DFT results

When CoSnCl6 (space group R-3) is calculated with GW (G0W0 from r²SCAN), the calculated band gap is 2.64 eV. When cubic silver tetracyanoborate (AgBC4N4) (space group P-43m, cubic) (+0.8% axial strain in the [001] direction) is calculated with HSE06+BSE, the binding energy of the lowest direct exciton is 1.943 eV, the energy of the lowest bright exciton is 4.314 eV and the refractive index at 589 nm with excitons is 1.711. When rhombohedral Ni2SSe2 (space group R-3m, rhombohedral) is calculated with r²SCAN+rVV10, the lattice constant a is 3.441 Å, the lattice constant c is 23.36 Å, the density is 6.391 g/cm³, the mean distance to the nearest neighbour is 2.354 Å, the shortest distance from S to its first shell of neighbours is 2.447 Å and the longest distance from S to its first shell of neighbours is 2.447 Å. We ran PET-OMat-S (machine-learned potential) on Cu4ZnGa3 (space group R-3m) and found that its formation energy is -0.02 eV per atom. As measured, C10H18Br2N4S2Sn (P-1) at ambient pressure has a volume of 11.75 Å³/atom (293 K, diffraction). We ran PET-OMat-S+D3(BJ) (machine-learned potential) on triclinic C10H18Br2N4S2Sn (space group P-1, triclinic) (under 2 GPa) and found that its volume is 10.1 Å³ per atom. We ran optPBE-vdW on hexagonal Hf6MnAsP (space group P-6, hexagonal) (AFM, alternating (0001) planes) (remark: doubtful: it includes the strain energy of another functional's geometry) and found that its energy relative to the ferromagnetic start is 26.29 meV per Mn atom. We ran DFT-r2SCAN on monoclinic Bi3SbV4O16 (space group P2, monoclinic) (-0.8% isotropic strain within the (100) plane) and found that its energy relative to the unstrained cell is 0.901 meV/atom and its mean in-plane stress, positive in tension is -1.048 GPa. In experiments on WS2 (tungstenite, hexagonal, P63/mmc) at ambient pressure, the density is 7.5 g/cm³ (283 K). When hexagonal tungsten disulfide (WS2) (space group P-6m2, hexagonal) (under 3 GPa) is calculated with HSE06+D3, the lattice constant a is 3.118 Å, the lattice constant c is 6.500 Å, the density is 7.525 g/cm³, the mean distance to the nearest neighbour is 2.382 Å, the shortest distance from W to its first shell of neighbours is 2.382 Å and the longest distance from W to its first shell of neighbours is 2.382 Å.